{"compound": "Na2ScO6I", "space_group": "R-3", "system": "(11-20) surface, 8.2 Å film", "method": "HISS", "IP [eV]": 7.80}
{"compound": "brownmillerite barium indate", "method": "DFT-r2SCAN", "theoretical widest DOS gap near the Fermi level E_F [eV]": 1.394, "theoretical energy gap between occupied and unoccupied states [eV]": 1.394, "experiment": "optical gap = 2.94 eV (at an unstated temperature, by diffuse reflectance spectroscopy, on a polycrystal)"}
{"compound": "Hf6FeAs2", "space_group": "P-62m", "method": "DFT-r2SCAN", "ν_VRH": 0.260, "polycrystalline longitudinal sound velocity [km/s]": 4.491, "transverse wave speed c_T in a polycrystalline solid [km/s]": 2.558, "Θ_D (elastic) [K]": 319.3}
{"compound": "intermetallic Ir4Pt5", "space_group": "I4/mmm", "system": "(100)-oriented surface, slab thickness = 8.2 Å", "method": "DFT-r2SCAN", "electronic DOS in a window of about ±0.2 eV centered on the Fermi energy [states/eV per atom]": 1.447}
{"compound": "Sr5N2S2", "space_group": "C2/m", "method": "DFT-PBEsol", "harmonic mean of the directional hole effective masses [m0]": 2.092, "G_H [GPa]": 26.01, "isotropic Young's modulus in the Voigt–Reuss–Hill (VRH) scheme [GPa]": 67.01, "ν_VRH": 0.288, "polycrystalline longitudinal sound velocity [km/s]": 4.667}
{"compound": "magnesium indium selenide", "space_group": "I-42m", "system": "(101)-oriented surface, slab thickness = 5.2 Å", "method": "HSE12", "conduction band minimum below the vacuum level [eV]": 4.48}
{"compound": "Sc2SbS", "space_group": "R3m", "method": "PET-OMAD-S (machine-learned potential)", "mean atomic volume [A^3/atom]": 20.4}
{"compound": "HfRuCoAl", "space_group": "F-43m", "system": "(110) surface, 4.3 Å film", "method": "DFT-PBEsol", "surface energy [J m-2]": 2.31}